First-principles data

PET-OMat-S (machine-learned potential) gives cubic zirconium monoarsenide [Fm-3m] a total energy with respect to the P63/mmc structure of 61.79 meV atom⁻¹.
GGA-PBEsol gives Cd4Se3Te [R-3m] a V/N of 24 Å^3/atom.
GGA-PBEsol gives orthorhombic Co3Ni2Si10 [Immm] (+2% (001) biaxial strain, out-of-plane dimension fixed) a N(E) within ~0.4 eV of EF of 0.233 states/eV per atom, an energy relative to the unstrained structure of 12.37 meV atom⁻¹ and a mean in-plane normal stress in the tension-positive convention of 7.824 GPa.
optB88-vdW gives half-Heusler TiCoSb [F-43m] (-2.4% uniaxial strain along [110]) a V/N of 17 Å^3/atom.
GGA-PBE predicts that orthorhombic ordered Sn0.5Ge0.5O2 [Cmmm] (+1.5% uniaxial strain parallel to [010]) (remark: doubtful) has an ε∞ (isotropic average) of 4.936.
RPBE gives cubic BaCaHfTiO6 [F-43m] a hole effective mass (harmonic mean over directions) of 1.242 m₀.
MS2 predicts that trigonal Cd5HgS3Te3 [P3m1] has a V/N of 30 Å^3/atom.
GGA-PBE gives Fe2Co2Pd3Ni [P2/m] (+0.8% biaxial strain in the (001) plane) a lattice parameter a of 4.623 Å, a cell parameter along the b axis of 2.666 Å, a c-axis lattice parameter of 8.677 Å, a density of 9.581 g cm⁻³, an avg. NN distance rNN of 2.581 Å and a minimum first-shell distance around Co of 2.544 Å.
revTPSS predicts that tetragonal ZrCuSi2 [P4/nmm] (remark: doubtful: it includes the strain energy of another functional's geometry) has an enthalpy of formation of -0.6 eV/atom.
PBEsol+D3(BJ) predicts that B3 zinc oxide has a calculated energy gap of 0.6 eV. Experiment gives ZnO (F-43m) a band gap of 3.27 eV (zinc blende).
GGA-PBE gives Li2NaCrF6 [Fm-3m] a net magnetic moment μ of 0.3 μ_B/atom.
AM05 predicts that rock-salt lithium hydride (+2% biaxial strain parallel to (001)) has a V/N of 8 Å^3/atom. Experimentally, unstrained LiH (Fm-3m) has a volume of 8.45 Å³/atom (diffraction).